We ran DFT-PBEsol on MgMn3SeTe3 (C2) (in the MgMn3STe3 lattice) and found that its largest normal-mode wavenumber at the simulation cell's Brillouin-zone center is 287.8 cm-1 and its highest spin moment of any atom is 4.020 μ_B.
We ran SevenNet-0 (machine-learned potential) on Ta2CoRh3 (P-1) and found that its largest normal-mode wavenumber at the simulation cell's Brillouin-zone center is 188.0 cm-1 and its E_mix (ref. TaRh2 and TaCo2, both C2/m) is 53.15 meV per atom.
When MgSiSe3 (R-3) is calculated with DFT-r2SCAN, the largest normal-mode wavenumber at the simulation cell's Brillouin-zone center is 393.0 cm-1.
We ran PET-OMat-S (machine-learned potential) on HgCu (R-3m) and found that its largest normal-mode wavenumber at the simulation cell's Brillouin-zone center is 136.5 cm-1.
We ran GFN1-xTB (tight binding) on Sn2SiGe4C (Cm) and found that its largest normal-mode wavenumber at the simulation cell's Brillouin-zone center is 673.9 cm-1.
We ran SevenNet-0 (machine-learned potential) on Mg4IrMn (I422) and found that its largest normal-mode wavenumber at the simulation cell's Brillouin-zone center is 246.2 cm-1.
We ran DFT-PBEsol on Na2AuCoO4 (Cm) (-0.75% (100) biaxial strain) (remark: doubtful: it relaxed to a cell whose proportions differ from the given one's by over 8%) and found that its largest normal-mode wavenumber at the simulation cell's Brillouin-zone center is 663.0 cm-1, its highest spin moment of any atom is 1.451 μ_B, its elastic strain energy is 0.475 meV per atom and its average in-plane stress (tensile positive) is -0.737 GPa.
We ran PET-OMAD-S (machine-learned potential) on rock-salt indium(III) antimonide and found that its largest normal-mode wavenumber at the simulation cell's Brillouin-zone center is 137.8 cm-1.
We ran DFT-r2SCAN on RbFeSe2 (C2/c) (+1.6% (010) biaxial strain) and found that its largest normal-mode wavenumber at the simulation cell's Brillouin-zone center is 293.4 cm-1, its highest spin moment of any atom is 3.460 μ_B, its elastic strain energy is 2.195 meV per atom and its average in-plane stress (tensile positive) is 0.701 GPa. Measurements on unstrained RbFeSe2 (C2/c) find an ordered moment of 2.66 μB (powder, for Fe, neutron diffraction).
When ordered HgS0.25Se0.5Te0.25 (I-42m) is calculated with DFT-r2SCAN, the largest normal-mode wavenumber at the simulation cell's Brillouin-zone center is 235.2 cm-1.
When chalcopyrite BeGeAs2 is calculated with DFT-HSE06, the largest normal-mode wavenumber at the simulation cell's Brillouin-zone center is 553.9 cm-1.
When ordered SrTe0.5S0.5 (P4/mmm) is calculated with DFT-PBEsol, the largest normal-mode wavenumber at the simulation cell's Brillouin-zone center is 170.8 cm-1 and the E_mix (ref. SrS and SrTe, both Fm-3m) is 101.1 meV per atom.
When ordered BaZn1.5Cd0.5O3 (C2) is calculated with DFT-r2SCAN, the largest normal-mode wavenumber at the simulation cell's Brillouin-zone center is 590.6 cm-1 and the E_mix (ref. BaZn2O3 and BaCd2O3, both Immm) is 18.25 meV per atom.
We ran DFT-HSE06 on ordered Cs0.25Rb0.75CN (Fmm2) and found that its largest normal-mode wavenumber at the simulation cell's Brillouin-zone center is 2176 cm-1 and its E_mix (ref. RbCN and CsCN, both Pmmn) is 1.973 meV per atom.
We ran Hartree-Fock on Ca2S5O (C2) and found that its largest normal-mode wavenumber at the simulation cell's Brillouin-zone center is 887.2 cm-1.
We ran DFT-HSE06 on CuAgZnSnS4 (I-4) and found that its largest normal-mode wavenumber at the simulation cell's Brillouin-zone center is 340.5 cm-1 and its E_mix (ref. Cu2ZnSnS4 and Ag2ZnSnS4, both I-4) is 11.93 meV per atom.
When ordered SrSnAs0.5P0.5 (Pm) is calculated with MACE-MPA-0 (machine-learned potential), the largest normal-mode wavenumber at the simulation cell's Brillouin-zone center is 177.6 cm-1 and the E_mix (ref. SrSnAs and SrSnP, both Cmcm) is 23.74 meV per atom.
When InAl6P4Sb3 (Cm) is calculated with DFT-r2SCAN, the largest normal-mode wavenumber at the simulation cell's Brillouin-zone center is 428.4 cm-1.
We ran r²SCAN+D3(BJ) on BrI (Cmcm) (remark: doubtful: it relaxed to a cell whose proportions differ from the given one's by over 8%) and found that its largest normal-mode wavenumber at the simulation cell's Brillouin-zone center is 171.4 cm-1.
When GeSe2 (P3121) is calculated with DFT-HSE06, the largest normal-mode wavenumber at the simulation cell's Brillouin-zone center is 293.2 cm-1.
We ran DFT-r2SCAN on Sr2ZnSbBi (Cmc21) (remark: doubtful: a reported test of magnetic order or of stability may not show what is said of it) and found that its largest normal-mode wavenumber at the simulation cell's Brillouin-zone center is 160.5 cm-1.
We ran DFT-HSE06 on Ba2CuAgCd2S5 (Cm) and found that its largest normal-mode wavenumber at the simulation cell's Brillouin-zone center is 302.6 cm-1 and its E_mix (ref. Ba2Cu2Cd2S5 and Ba2Ag2Cd2S5, both C2/m) is 4.323 meV per atom.
We ran DFT-PBEsol on zinc-blende CdSe (F-43m) and found that its largest normal-mode wavenumber at the simulation cell's Brillouin-zone center is 182.7 cm-1, its Poisson's ratio (Voigt–Reuss–Hill average) is 0.366, its longitudinal sound speed in the polycrystalline material is 3.598 km/s, its polycrystalline shear wave velocity is 1.653 km/s and its elastic Debye temperature θD is 182.1 K. Experimentally, CdSe (P63mc) has a Poisson's ratio of 0.37, a longitudinal speed of sound of 3.63 km/s, a transverse speed of sound of 1.54 km/s (single crystal, 300 K, piezoelectrically active shear mode) and a Debye temperature of 181 K.
We ran PET-OMat-S (machine-learned potential) on ordered MgMnSn0.25Si0.5Ge0.25 (I4mm) and found that its largest normal-mode wavenumber at the simulation cell's Brillouin-zone center is 338.7 cm-1 and its E_mix (ref. Mg4Mn4Si3Ge and Mg4Mn4Sn3Ge, both I4mm) is 21.00 meV per atom.
When Ta5Ag (P2/m) is calculated with PET-OMat-S (machine-learned potential), the largest normal-mode wavenumber at the simulation cell's Brillouin-zone center is 176.5 cm-1.
When Pt4In7Sn (P-43m) is calculated with DFT-r2SCAN, the largest normal-mode wavenumber at the simulation cell's Brillouin-zone center is 167.7 cm-1.
When Y2O3 (C2/m) is calculated with DFT-r2SCAN, the largest normal-mode wavenumber at the simulation cell's Brillouin-zone center is 602.8 cm-1.
We ran r²SCAN+rVV10 on MoWOF8 (Cm) (remark: doubtful: the cells may be in different spin or electronic states, so their differences needn't come from the stated change) and found that its largest normal-mode wavenumber at the simulation cell's Brillouin-zone center is 845.7 cm-1 and its E_mix (ref. W2OF8 and Mo2OF8, both C2/m) is -48.34 meV per atom.
We ran DFT-PBEsol on Cs2RbKCl2F2 (P2/m) and found that its largest normal-mode wavenumber at the simulation cell's Brillouin-zone center is 201.7 cm-1.
When yttrium diselenide (C2/m) is calculated with DFT-PBEsol, the largest normal-mode wavenumber at the simulation cell's Brillouin-zone center is 277.9 cm-1.
We ran PET-OMat-S (machine-learned potential) on InGaAlSbP4 (Pm) and found that its largest normal-mode wavenumber at the simulation cell's Brillouin-zone center is 392.2 cm-1.
We ran DFT-HSE06 on ordered KLiSe0.25S0.25Te0.5 (I4mm) and found that its largest normal-mode wavenumber at the simulation cell's Brillouin-zone center is 386.5 cm-1 and its E_mix (ref. K2Li2SeTe and K2Li2STe, both P4mm) is -0.247 meV per atom.